{"formula": "N1 O2 Sc1 Zr1", "sg": "Imma", "xc": "r2SCAN meta-GGA", "average volume per atom [Å^3/atom]": 12.4}
{"formula": "F6 Mg3 S2 Si1", "sg": "P-3m1", "xc": "HSE06+D3", "average volume per atom [Å^3/atom]": 13.2}
{"formula": "ordered Ga0.8Al0.2P", "sg": "I-4m2", "case": "pressure: 6 GPa", "xc": "GFN1-xTB (tight binding)", "average volume per atom [Å^3/atom]": 20.7}
{"formula": "Cl", "sg": "Pbca", "case": "pressure: 6 GPa", "experimental value": "Cl (Cmce) at ambient pressure: volume 28.86 Å³/atom (113 K, diffraction)", "xc": "DFT-LDA", "average volume per atom [Å^3/atom]": 18.5}